First-principles data

| Compound | Space group | System | experiment | Functional | Remark | Result |
|---|---|---|---|---|---|---|
| NiRuGdSi₂ | I4̄m2 | +2.25% uniaxial strain along [001] | - | GGA-PBE | - | lattice parameter along the a axis 3.962 Å; unit cell dimension c 10.30 Å; density 7.669 g cm⁻³; average nearest-neighbor distance 2.508 Å; d_min(Si–first shell) 2.365 Å; distance from silicon to the furthest atom in its first coordination sphere 2.565 Å |
| MoNi₆Si₆ | P6/mmm | - | - | revPBE | doubtful: it includes the strain energy of another functional's geometry | ΔH_f -0.4 eV atom⁻¹ |
| Hg₃Tl | Pm3̄m | on the lattice of MgHg3 | - | r²SCAN | doubtful | average band velocity magnitude at E_F 14.01 10⁵ m/s |
| AlScCu₂O₄ | P3̄m1 | on the lattice of Cu2GaAlO4 | - | HSE | - | theoretical bandgap energy 3.3 eV |
| titanium | P6/mmm | - | C44 70.5 GPa (300 K, measured polycrystal stiffness); Ti (P63/mmc): longitudinal speed of sound 6100 m/s, or 6.1 km/s (298 K), transverse speed of sound 3.12 km/s (commercially pure); Ti (α (hcp), P63/mmc): Poisson's ratio 0.33 (293 K); Ti (α, A3, P63/mmc): Debye temperature 415 K | GFN1-xTB (tight binding) | - | c44 20.69 GPa; ν (Hill average) 0.370; longitudinal wave velocity of the polycrystalline aggregate 6.723 km s⁻¹; S-wave velocity of the polycrystalline material 3.055 km s⁻¹; Debye temperature from elastic constants 389.4 K |
| Ga₂InP₃ | P3m1 | - | - | DFT-LDA | - | Voigt–Reuss–Hill shear modulus 46.11 GPa; E_Hill 116.4 GPa; c11 148.5 GPa; c12 49.09 GPa; c13 42.70 GPa |
| KLaTi2O6 | Amm2 | - | - | PBE+U | - | electron band mass 1.06 m_e |
| orthorhombic nickel germanide | Pnma | +1.6% uniaxial strain along [100] | unstrained NiGe (Pnma): volume 13.40 Å³/atom (diffraction) | r²SCAN | - | average volume per atom 13 Å³ per atom |
| NbMo3S4Se4 | P3m1 | - | - | GGA-PBE | doubtful: it includes the strain energy of another functional's geometry | ΔH_f -0.8 eV atom⁻¹ |
| calcite-type chromium borate | - | - | - | DFT-LDA | doubtful: it includes the strain energy of another functional's geometry | ΔH_f -2.5 eV atom⁻¹ |
| TaBiPb₂O₆ | Amm2 | +1.6% biaxial strain in the (001) plane | - | GGA-PBE | - | electron band mass 0.60 m_e |
| Zn₂MgO₃ | P3m1 | +1.5% biaxial strain in the (0001) plane | Zn2MgO3 (alloy, P63mc): band gap 3.99 eV (film, optical transmission) | PBE0@PBE | - | theoretical bandgap energy 3.6 eV |